First-principles data

Within HSE06, rhombohedral CuYSe2 in R-3m is found to have a calculated min. direct gap of 3.404 eV.
Within PBEsol, rhombohedral BaSb2Al2O7 in R32 is found to have a calculated min. direct gap of 3.494 eV.
Within HSE06, Li2CdSiSe4 in I-42m is found to have a calculated min. direct gap of 2.961 eV and a mh* (harmonic average over directions) of 1.208 m0.
Within optB88-vdW, tetragonal HfSrO3 in I4/mcm is found to have a calculated min. direct gap of 4.172 eV. In the lab, HfSrO3 (Pnma) shows a band gap of 6.1 eV (film, spectroscopic ellipsometry).